HSE predicts that Na3SH in Pm-3m, #221 has a theoretical direct gap Eg,dir of 4.427 eV and a directionally averaged hole effective mass (harmonic mean) of 1.343 m0. HSE06+D3(BJ) gives BiInSb2S6 in Cm, #8 a theoretical direct gap Eg,dir of 1.550 eV. GGA-PBEsol predicts that ordered ZnS0.5Te0.5 in P-4m2, #115 (+1.6% uniaxial strain along [001], other dimensions held) has a theoretical direct gap Eg,dir of 0.821 eV. RS-DDH gives MgHgSe2 in P-4m2 (+3.6% biaxial strain in the (001) plane, other dimensions held) a theoretical direct gap Eg,dir of 1.118 eV. evGW@r2SCAN gives dehydroxylated pyrophyllite (Al2Si4O11) (+1.5% biaxial strain in the (001) plane) a theoretical direct gap Eg,dir of 8.315 eV. HSE gives MgSiAs2 in Pna21, #33 a theoretical direct gap Eg,dir of 2.315 eV. Measurements on MgSiAs2 (I-42d) find a band gap of 1.83 eV. DD-r2SCANH predicts that HfZrO4 in I-4m2 (-1.5% biaxial strain in the (001) plane) has a theoretical direct gap Eg,dir of 7.126 eV. HSE gives Ba3P2O2Te6 in P-3m1, #164 a theoretical direct gap Eg,dir of 0.451 eV. HSE gives In4BAs3Sb2 in Cm, #8 a theoretical direct gap Eg,dir of 0.277 eV. r2SCANh gives Al3InP2As2 in Pmm2, #25 a theoretical direct gap Eg,dir of 2.142 eV. DD-r2SCANH gives BaPbF6 in R-3m, #166 (on the lattice of BaSnF6) a theoretical direct gap Eg,dir of 8.156 eV. HSE gives Zn3TeS2 in I212121, #24 (+3% biaxial strain in the (001) plane) a theoretical direct gap Eg,dir of 1.704 eV. DD-RSH-CAM predicts that Mg3ZnO4 in P4/nmm (-2.25% biaxial strain in the (001) plane) has a theoretical direct gap Eg,dir of 7.127 eV. LDA+U gives Rb3VO4 in I-42m, #121 (on the lattice of K3VO4) a theoretical direct gap Eg,dir of 3.706 eV. HSE gives BaSrMo2O8 in Pm (-0.8% biaxial strain in the (100) plane) a theoretical direct gap Eg,dir of 5.711 eV, a strain energy of 0.293 meV per atom and an average of the two in-plane principal stresses (tension taken as positive) of -0.356 GPa. As measured, BaSrMo2O8 (alloy, I41/a) has a band gap of 4.71 eV (nanostructure, UV-visible absorption). DD-r2SCANH gives zinc-blende MgO a theoretical direct gap Eg,dir of 7.284 eV. In the lab, MgO (Fm-3m) shows a band gap of 7.8 eV. GLLB-SC gives high-pressure hexagonal Li2CO3 a theoretical direct gap Eg,dir of 7.415 eV. When Li2CO3 (C2/c) is measured, the optical gap is 7.5 eV (roughly, between 7.1 and 7.6 eV by the onset's assumed shape, at 295 K, by reflection electron energy loss spectroscopy). r²SCAN gives LiSr2NS in P4/mmm, #123 a theoretical direct gap Eg,dir of 0.805 eV. evGW0@r2SCAN predicts that CuCN in P6mm (on the lattice of AuCN) has a theoretical direct gap Eg,dir of 2.872 eV. AM05 gives Mg3NSb in Pm-3m, #221 a theoretical direct gap Eg,dir of 0.916 eV. Measurements on Mg3NSb (Pm-3m) find a smallest direct gap of 1.3 eV (film, 295 K, optical absorption onset). DD-RSH-CAM gives Cu2HgBrCl2I in P1, #1 (+1.6% biaxial strain in the (001) plane, other dimensions held) a theoretical direct gap Eg,dir of 2.846 eV. DFT-LDA gives Sn6SiO8 in F-43m, #216 (+2.25% shear strain between [110] and [001]) a theoretical direct gap Eg,dir of 1.932 eV. HSE gives α-PbO2-type TiO2 (-1% biaxial strain in the (001) plane) a theoretical direct gap Eg,dir of 4.208 eV. Experiment gives unstrained TiO2 (anatase, I41/amd) a smallest direct gap of 3.98 eV (experiment quoted from earlier work). HSE predicts that YWN3 in P21/m has a theoretical direct gap Eg,dir of 2.337 eV. GLLB-SC predicts that ordered Si0.5Ge0.5 in Pmma, #51 has a theoretical direct gap Eg,dir of 0.872 eV. GGA-PBEsol predicts that CaMg5Se6 in C2/m, #12 (+0.5% biaxial strain in the (100) plane) has a theoretical direct gap Eg,dir of 2.315 eV. HSE predicts that LiZnSH in R-3m, #166 has a theoretical direct gap Eg,dir of 4.354 eV and a directionally averaged hole effective mass (harmonic mean) of 0.600 m0. GW (G0W0@r2SCAN) predicts that ZrAuIn in F-43m, #216 has a theoretical direct gap Eg,dir of 0.986 eV. DFT-LDA predicts that ZrS2 in P63mc, #186 has a theoretical direct gap Eg,dir of 1.331 eV. HSE predicts that K2SrMgP2 in P-4m2, #115 (on the lattice of K2CaMgP2) has a theoretical direct gap Eg,dir of 2.359 eV. GGA-PBEsol predicts that GaAl4As4Sb in Imm2, #44 has a theoretical direct gap Eg,dir of 1.043 eV. mTASK predicts that SrLa2SnO6 in R-3, #148 has a theoretical direct gap Eg,dir of 6.109 eV.